Task: estimate the hybrid DFT (HSE06) result for Fr3Os2O8 (R-3m).
Answer: calculated least direct gap 0.17 eV

Task: estimate the DFT (r2SCAN) result for MnP2S6 (C2/c).
Answer: calculated least direct gap 2.18 eV

Task: estimate the hybrid DFT (HSE06) result for NaGdPo2 (R-3m).
Answer: calculated least direct gap 1.68 eV and calculated band gap with spin-orbit coupling 0.82 eV

Task: estimate the hybrid DFT (HSE06) result for YInSeS (P-6m2).
Answer: calculated least direct gap 2.36 eV and calculated band gap with spin-orbit coupling 1.16 eV

Task: estimate the hybrid DFT (HSE06) result for Na2 S6 Ti2 U1 (C2/m).
Answer: calculated least direct gap 1.19 eV

Task: estimate the hybrid DFT (HSE06) result for Ni1 Pd1 Sn2 Zr2 (Pm).
Answer: calculated least direct gap 0.51 eV, calculated band gap with spin-orbit coupling 0.39 eV and calculated least direct gap with spin-orbit coupling 0.50 eV

Q: What does hybrid DFT (HSE06) give for Ge1 Sr2 Te4 (Ama2)?
A: The calculated least direct gap is 1.18 eV, the calculated band gap with spin-orbit coupling is 1.00 eV and the calculated least direct gap with spin-orbit coupling is 1.15 eV.

Q: What does r2SCAN+U give for NiMoO(PO4)2 (Pnma)?
A: The calculated least direct gap is 1.55 eV.

Task: estimate the hybrid DFT (HSE06) result for C16H16N2O2Pd (P21/c).
Answer: calculated least direct gap 3.07 eV and calculated band gap with spin-orbit coupling 2.99 eV

Task: estimate the hybrid DFT (HSE06) result for Ag2 P2 S6 Zn1 (C2/c).
Answer: calculated least direct gap 2.98 eV and calculated band gap with spin-orbit coupling 2.97 eV

Q: What does r2SCAN+rVV10 give for ZnRe2O8·4H2O (P-1)?
A: The calculated least direct gap is 4.13 eV and the calculated band gap with spin-orbit coupling is 4.10 eV.

Q: What does hybrid DFT (HSE06) give for Fe1 O6 Se2 Tl2 (C2/m)?
A: The calculated least direct gap is 1.78 eV and the calculated band gap with spin-orbit coupling is 1.56 eV.

Task: estimate the r2SCAN+U result for Mn(SO4)2 (R3).
Answer: calculated least direct gap 1.00 eV

Task: estimate the hybrid DFT (HSE06) result for Br2 Mg2 S1 (P-3m1).
Answer: calculated least direct gap 5.22 eV and calculated band gap with spin-orbit coupling 4.88 eV

Task: estimate the hybrid DFT (HSE06) result for Cs2 Pb2 Se1 Te2 (C2/m).
Answer: calculated least direct gap 1.49 eV, calculated band gap with spin-orbit coupling 0.76 eV and calculated least direct gap with spin-orbit coupling 1.14 eV

Q: What does GW (G0W0@r2SCAN) give for SrCaMo2O8 (I-4m2)?
A: The calculated least direct gap is 6.60 eV, the quasiparticle weight at valence top is 0.76, the quasiparticle weight at conduction bottom is 0.81, the calculated band gap with spin-orbit coupling is 6.60 eV and the calculated least direct gap with spin-orbit coupling is 6.60 eV.

Task: estimate the hybrid DFT (HSE06) result for F6 Na1 Pb1 Sc1 (P-31c).
Answer: calculated least direct gap 6.67 eV, calculated band gap with spin-orbit coupling 6.11 eV and calculated least direct gap with spin-orbit coupling 6.11 eV

Q: What does hybrid DFT (HSE06) give for Al1 Ba3 N3 (P21/c)?
A: The calculated least direct gap is 2.23 eV and the calculated band gap with spin-orbit coupling is 2.14 eV.

Q: What does hybrid DFT (HSE06) give for In1 Ir1 Li1 Nb1 (F-43m)?
A: The calculated least direct gap is 1.60 eV, the calculated band gap with spin-orbit coupling is 1.06 eV and the calculated least direct gap with spin-orbit coupling is 1.51 eV.

Task: estimate the hybrid DFT (HSE06) result for Cl2 Cs2 F4 Pa1 (C2/m).
Answer: calculated least direct gap 3.59 eV

Task: estimate the hybrid DFT (HSE06) result for Li1 O8 Os2 Tl1 (C2/m).
Answer: calculated least direct gap 1.11 eV

Q: What does hybrid DFT (HSE06) give for Ag1 F4 Na1 Zn1 (Imma)?
A: The calculated least direct gap is 3.84 eV and the calculated band gap with spin-orbit coupling is 3.70 eV.

In experiments on SiO2 (P42/mnm), the optical gap is 8.75 eV (single crystal, 290 K, optical absorption threshold). In experiments on SiO2 (α-quartz, P3121), the band gap is 8.9 eV.
Q: What does hybrid DFT (HSE06) give for pure-silica ZSM-23 (SiO2) (Pmmn)?
A: The calculated least direct gap is 7.29 eV and the calculated band gap with spin-orbit coupling is 7.29 eV.

Q: What does hybrid DFT (HSE06) give for Au3 Li1 Te4 Ti1 (P-43m)?
A: The calculated least direct gap is 1.77 eV, the calculated band gap with spin-orbit coupling is 1.43 eV and the calculated least direct gap with spin-orbit coupling is 1.73 eV.